Calculated properties

1. Mo-Cu-Ga compound MoCu2Ga4 (I4/mmm): r2SCAN E_f -0.14 eV per atom
2. Zr-Al compound Zr3Al2 (P42/mnm): r2SCAN E_f -0.44 eV per atom; vs experimental value: formation enthalpy -245 kJ/mol, or -0.5079 eV/atom (tetragonal Al2Zr3 type (tP20), 298 K, solution calorimetry in liquid Al)